DFT results

K2Nb2Si3O12 in P2_13, No. 198 | PBEsol | atomic volume 13.9 Å³/atom
TiO2 in Pmmn, No. 59 | r²SCAN+D4 | atomic volume 11.1 Å³/atom [observed: TiO2 (P42/mnm): volume 10.40 Å³/atom (diffraction)]
Bi2GeTe4 in R3m, No. 160 | rev-vdW-DF2 | atomic volume 32.6 Å³/atom [observed: Bi2GeTe4 (R-3m): volume 29.61 Å³/atom (diffraction)]
Na3VO4 in Pmn2_1, No. 31 | r2SCAN | atomic volume 14.7 Å³/atom
HfCoSi in Pnma, No. 62 | r2SCAN | atomic volume 14.3 Å³/atom
Rb2IrAs2 in Cmcm, No. 63, spin-paired calculation | r2SCAN | atomic volume 29.8 Å³/atom
Cs2Au3TlSb2 in P-3m1, No. 164 | PBEsol | atomic volume 39.4 Å³/atom
K4CaZnTe4 in I222 | r2SCAN | atomic volume 39.0 Å³/atom